DFT-PBE gives ZrTiO$_{4}$ (zirconium titanate) [P2$_{1}$/m] a mean Zr–neighbor distance (7 nearest neighbors) of 2.174 Å.

MACE-MPA-0 (machine-learned potential) predicts that a neutral vacancy on the germanium sublattice (V$_{Ge}$) (site 1 of 2) in HfGe$_{2}$SiO$_{8}$ [P2] (24-atom supercell, referenced to the pure elements) has an E$_{f}$ of 9.77 eV.

DFT-PBEsol gives CuNi [P4/nmm] a volume of 10.8 Å3/atom.

vdW-DF-cx gives a neutral vacancy on the gallium sublattice (V$_{Ga}$) in zinc-blende gallium phosphide [F$\bar{4}$3m] (supercell size: 32 atoms) (remark: doubtful: the moment doesn't fit the electron count, so bands are partly filled on this k-mesh) a net spin magnetization integrated over the cell of 1.68 Bohr magnetons and a maximum local spin moment of 0.289 Bohr magnetons.

Experiment gives bulk SiC (3C, F-43m) a smallest direct gap of 6.0 eV (298 K). DFT-PBEsol gives the (10-10) surface of 2H-SiC [P63mc] (13.3 Å film, hydrogen-capped) a computed smallest direct gap of 2.827 eV.

SevenNet-0 (machine-learned potential) predicts that the (010) surface of VTiO4 [Cmmm] (9.8 Å film) has a surface energy γ of 0.49 J m⁻².

Experimentally, Pd2Si (P-62m) has a volume of 13.94 Å³/atom (diffraction). DFT-PBEsol gives Fe2P-type palladium silicide a volume of 13.9 Å3/atom.

TPSS gives Bi substituting for Sb in Al4As3Sb [Pmm2] (1 in 4) (remark: doubtful: it includes the strain energy of another functional's geometry) a ΔE$_{sub}$ of 0.66 eV.

DFT-r2SCAN gives Au$_{3}$Cr [Pm$\bar{3}$m] a computed band-gap energy of 0.00 eV.

DFT-PBE gives the (11$\bar{2}$0) facet of Al$_{2}$GaSb$_{3}$ [P3m1] (slab thickness = 4.4 Å) a computed smallest direct gap of 1.382 eV.

DFT (LDA) gives Ga$_{5}$CoY [P4/mmm] an electronic density of states near the Fermi level (within about 0.4 eV) of 0.350 states/eV per atom.

DFT-r2SCAN gives a 2D form of As$_{4}$S$_{3}$Se$_{3}$ (remark: doubtful) a valence band maximum below the vacuum level of 5.44 eV.